First-principles data

Sn2GeSi in R3m by PBE => density of states within about 0.4 eV of the Fermi energy 0.195 states/eV per atom
SrAl₂Si₂ in #164, (11-20) surface, film 4.2 angstroms in thickness by PET-OMAD-S (machine-learned potential) => surface energy per unit area 0.87 J/m^2
Sn3SSe5 in Cm by PBE+D3(BJ) => calculated lowest direct bandgap 0.601 eV [expt.: Sn3SSe5 (alloy, P-3m1): optical gap 1.41 eV (300 K, piezoreflectance)]
Au₄Cu in #166, (10-11) surface, film 7.6 angstroms in thickness by r2SCAN => vacuum work function 5.07 eV
alpha-iron, substitutional Mn dopant, substituted fraction x = 1/32 by MACE-MPA-0 (machine-learned potential) => substitution energy E_sub 0.31 eV
Ge₃Si in #186, (10-10) surface, H-capped slab of thickness 3.5 Å by r2SCAN => electron affinity (EA) 3.18 eV
MoSSe in #8, sheet, N = 2 layers by r2SCAN+D3(BJ) => calculated lowest direct bandgap 1.639 eV
Pt in Fm-3m, (111) surface, 20.5 Å film by PBE => vacuum work function 5.64 eV [expt.: work function 5.79 eV (single crystal, (111) face)]
Ga₂Al₂PAs₃ in #160, (11-20) surface, film 9.8 angstroms in thickness by PBEsol (remark: doubtful: it includes the strain energy of another functional's geometry) => surface energy per unit area 0.77 J/m^2
SnPbSSe, sheet by HSE06 (remark: doubtful) => ionisation energy 4.33 eV
MgZnO₂ in #166 by HSE06 => calculated width of the largest electronic gap close to E_F 4.077 eV, calculated HOMO-LUMO energy gap ΔE_HL 4.077 eV [expt.: MgZnO2 (alloy, P63mc): band gap 4.5 eV (film)]
LiPd₂Cu in #225, (110) surface, film 4.2 angstroms in thickness by r2SCAN (remark: doubtful: it includes the strain energy of another functional's geometry) => surface energy per unit area 1.31 J/m^2
GeAlAsSe in P4/mmm, (110) surface, 8.2 Å film by PBE => density of states within about 0.2 eV of the Fermi energy 0.276 states/eV per atom
HfZrSiGeO8 in I-4 by PBE (remark: doubtful) => directionally averaged hole effective mass (harmonic mean) 1.536 m_0
L12 Ni₃Pd by MACE-MPA-0 (machine-learned potential) => bulk modulus B 193 GPa
ZrTiMoSi₆ in #3 by PBEsol => a-axis length 4.755 Å, length of lattice vector b 6.573 Å, lattice parameter c 4.759 Å
YAl₄N₅ in #12 by HSE06 => calculated lowest direct bandgap 3.594 eV
SnPtTe₄ in #12, (100) surface, film 10.9 angstroms in thickness by PET-OMat-S (machine-learned potential) => surface energy per unit area -0.01 J/m^2
SnSSe in #186, P incorporated on the Se sublattice, biaxially strained by +0.75% in the ordered crystal's own (0001) plane, 1 out of 8 by PBE+D3(BJ) => calculated width of the largest electronic gap close to E_F 0.274 eV, calculated HOMO-LUMO energy gap ΔE_HL 0.000 eV [expt.: SnSSe (alloy, P-3m1): band gap 1.59 eV (nanostructure, diffuse reflectance)]
Ca₃MnO₄ in #12, (010) surface, film 8.3 angstroms in thickness by PBE+U (remark: doubtful: it includes the strain energy of another functional's geometry) => surface energy per unit area 1.64 J/m^2
MgAl₂H₈ (magnesium alanate) in #164, sheet, N = 2 layers by HSE06 => calculated energy gap 5.87 eV
MgZnTe₂ in #156 by PBEsol (remark: doubtful) => ε(0) 9.7
SnGeO₄ in #47 by SevenNet-0 (machine-learned potential) => bulk modulus B 190 GPa
In2GaSb3 in P3m1, (11-20) surface, 6.8 Å film by PBEsol (remark: doubtful: the gap is so narrow that the bands may be crossed or inverted) => calculated lowest direct bandgap 0.510 eV